Computed values

[HSE06] BaTeO3 in R3m: computed least direct gap = 2.58 eV, density = 5.46 g/cm³, energy above competing phases = 109 meV/atom [measured: BaTeO3 (P21/m): smallest direct gap 3.8 eV (powder, diffuse reflectance)]
[HSE06] Hf2TiSiO8 in #82: computed least direct gap = 5.26 eV
[r2SCAN] LuAuSn in #216: computed least direct gap = 1.03 eV
[HSE06] TlNbO3 in #99: computed least direct gap = 1.59 eV
[HSE06] Ca2BN2I in #166: computed least direct gap = 4.02 eV
[r2SCAN] Mg2C in Fm-3m: computed least direct gap = 1.96 eV
[HSE06] LiSi2N3 in #36: computed least direct gap = 6.99 eV, density = 3.02 g/cm³, energy above competing phases = -106 meV/atom
[HSE06] MgAl2As2S4 in #164: computed least direct gap = 2.31 eV